Computed values

Dy₂SbSe in R3̄m, #166; r²SCAN+rVV10; enthalpy of formation: -1.73 eV/atom
Zr₃PtN (zirconium platinum nitride) in Cmcm, #63; r²SCAN; magnetic moment: 0.00 μB per atom
pyrochlore neodymium stannate; HSE (remark: 4f levels left out); theoretical min. direct gap: 4.45 eV [experiment: band gap 3.5 eV (pyrochlore)]
indium arsenide; HSE; enthalpy of formation: -0.35 eV/atom [experiment: formation enthalpy -60 kJ/mol, or -0.31 eV/atom (298 K, thermochemical tables)]
InBF4 in Pnma, (012) surface; r²SCAN+rVV10; surface energy γ: 0.21 J/m2
TaFe2B2 in Pmc21, (112) surface; r²SCAN; surface energy γ: 2.87 J/m2
Sc₂PtSi (scandium platinum silicide) in Fm3̄m, #225, (311) surface; r²SCAN (remark: perhaps lowered by a distortion); surface energy γ: 1.17 J/m2
Hf2Ti3Si4 in P21/c, (101) surface; r²SCAN; work function: 3.89 eV
ZrTaC₂ (zirconium tantalum carbide) in R3̄m, #166, (101̄4) surface; RPBE; DFT (RPBE) adsorption energy for N*: 0.31 eV
hexagonal rubidium magnesium fluoride; r²SCAN; theoretical band gap: 8.00 eV
Zn2SiTe4 in I-42m; r²SCAN+rVV10; magnetic moment: 0.00 μB per atom
AgIn3As2Se2 in Fmm2; r²SCAN+rVV10; calculated density: 5.65 g/cm3; decomposition energy ΔEd (compound minus competing phases): 33 meV/atom; cohesive energy: 3.23 eV/atom
InAl₂As₃ (indium aluminum arsenide) in Cc, #9, Li_In defect; a hydrogen-like model (on r²SCAN+rVV10's band mass) (remark: a hydrogen-like estimate); acceptor level above the VBM: 0.04 eV; depth of the defect's deepest level from the nearer band edge: 0.17 eV
BiInSe₃ (bismuth indium selenide) in Ama2, #40; rev-vdW-DF2; magnetic moment: 0.00 μB per atom
InCdPS in I2₁2₁2₁, #24; HSE; theoretical band gap: 1.43 eV
(001)-oriented bismuth oxyselenide surface in I4/mmm, #139; r²SCAN (remark: may be polar); surface energy γ: 1.49 J/m2
(100)-oriented intermetallic FeCo₆In₃ surface in P2₁/m, #11; RPBE (remark: on (100), C next to Co, O to Co and In); RPBE energy barrier for CO₂ dissociation from the molecularly adsorbed state: 1.26 eV; RPBE activation energy for CO₂ dissociation from the gas phase: 0.698 eV; RPBE dissociative adsorption energy of CO₂ (adjacent fragments): -0.33 eV; RPBE transition-state energy for CO₂ dissociation: 0.70 eV
CaGaO(BO3) in Ccc2; HSE06 (on a learned potential's structures, which DFT didn't relax again where its forces were small, with any size correction from that potential's own relaxations, and in HSE06's lattice); HSE06-calculated migration energy Em of Cu_i along the easiest route: 0.823 eV
β-CuSCN in R3m; HSE; magnetic moment: 0.00 μB per atom
Zr₂CuSi₂ (zirconium copper silicide) in C2/m, #12, (112) surface; r²SCAN; work function: 4.30 eV
Ba2In2O5 in Ima2, start: HSE06; G0W0 from HSE06 (with r²SCAN's spin-orbit coupling added); lowest direct HSE06+G0W0 bandgap with SOC: 2.96 eV; Eg^dir − Eg (HSE06+G0W0, with SOC): 0.00 eV
Lu2Mo3O12 in Pbcn; HSE; magnetic moment: 0.00 μB per atom
Mg6GaGe2 in P-62m; r²SCAN; magnetic moment: 0.00 μB per atom
(110)-oriented chalcopyrite silver gallium telluride surface; the study of adsorption in HSE06+D4 (starting from r²SCAN's structures); CO adsorption energy (HSE06+D4): -0.26 eV
(001)-oriented MnP-type platinum monogermanide surface; r²SCAN; surface energy γ: 1.10 J/m2
Al₂Ca₅Si₃O₁₄ in P1, #1, Va_O⁰ defect, O-rich conditions; r²SCAN; E_f: 5.70 eV
Nb₃GaC₂ (niobium gallium carbide) in P6₃/mmc, #194; r²SCAN; enthalpy of formation: -0.64 eV/atom
Pt₂Sc₄GeAs in Pm, #6; r²SCAN; K0: 112 GPa
Sr₄Nb₃O₁₀ (strontium niobium oxide) in I4/mmm, #139; r²SCAN; G: 78 GPa; modulus of elasticity: 202 GPa
cesium pentatitanate in C2/m, #12; r²SCAN+U; first-step weight loss due to O₂ release: 0.8 %
LaTi₂N₂ (lanthanum titanium nitride) in Immm, #71; r²SCAN; calculated density: 5.71 g/cm3; decomposition energy ΔEd (compound minus competing phases): 53 meV/atom; cohesive energy: 6.09 eV/atom; electronic density of states at the Fermi level N(EF): 0.45 per eV per atom
ZnIn₂SnO₆ (zinc indium tin oxide) in R3, #146, Mg_Sn defect; the study of a defect in DD-RSH-CAM (with r²SCAN's lattice and size correction); depth of the defect donor level below the conduction band edge (DD-RSH-CAM functional): 2.69 eV; defect acceptor ionization energy EA − EV from DD-RSH-CAM: 2.43 eV; depth of the deepest CTL from the closest band edge (DD-RSH-CAM functional): 1.73 eV